Computed values

We ran SevenNet-0 (machine-learned potential) on TiRuO4 (Cmmm) and found that its average volume per atom is 11 Å³/atom.
We ran vdW-DF-cx on neutral O<sub>i</sub> in YGe<sub>2</sub>NbO<sub>8</sub> (I-4, No. 82) (24-atom supercell, referenced to the pure elements) (remark: doubtful: it includes the strain energy of another functional's geometry) and found that its defect formation enthalpy ΔH<sub>f</sub> is 1.5 eV.
We ran AM05 on Ti<sub>2</sub>Pt<sub>2</sub>GeSi(11-20) (R3m, No. 160) (10.4 Å thick film) and found that its IP is 3.9 eV.
When MgCdZnO<sub>3</sub> (P3m1, No. 156) is calculated with PBEsol, the a is 3.099 angstrom, the lattice parameter c is 7.704 angstrom, the ρ is 6.481 g/cm3, the average nearest-neighbor distance is 2.166 angstrom and the smallest interatomic separation is 2.123 angstrom.
When Cd9Zn2HgS12 (Cm) is calculated with PBEsol, the ΔE<sub>f</sub> is -0.6 eV atom⁻¹.
We ran mBJ on P<sub>O</sub> (next to 1 Ge, 1 Si and 1 Sn) in Sn<sub>2</sub>SiGeO<sub>8</sub> (Immm, No. 71) (site fraction 1/16) and found that its total magnetic moment per cell is 1 Bohr magnetons and its highest spin magnetic moment among all atomic sites is 0.508 Bohr magnetons.
We ran PET-OMat-S (machine-learned potential) on smithsonite (ZnCO<sub>3</sub>) and found that its average volume per atom is 10 Å³/atom. Measurements on it find a volume of 9.39 Å³/atom (diffraction).
When PdNiSi<sub>2</sub>(010) (Pmn2<sub>1</sub>, No. 31) (5.4 Å thick film) is calculated with WC (remark: doubtful: it includes the strain energy of another functional's geometry), the surface formation energy is 2.0 J/m2.
We ran SevenNet-l3i5 (machine-learned potential) on In<sub>2</sub>Ga<sub>3</sub>AlN<sub>6</sub> (Cm, No. 8) and found that its average volume per atom is 13 Å³/atom.
We ran PET-OMAD-S (machine-learned potential) on monoclinic Ga<sub>2</sub>S<sub>3</sub>(010) (Cc, No. 9) (13.1 Å thick film) and found that its surface formation energy is 0.5 J/m2.
We ran HSE06@PBE on Hf<sub>2</sub>ZrS<sub>6</sub> (R-3, No. 148) and found that its theoretical E<sub>g</sub>^dir is 2.443 eV.
When cubic GeTe(100) (18.0 Å thick film) is calculated with MACE-MPA-0 (machine-learned potential) (remark: doubtful: the cells may differ in a second way, such as a distortion that only some of them made, so their differences needn't come from the stated change), the surface formation energy is 0.1 J/m2.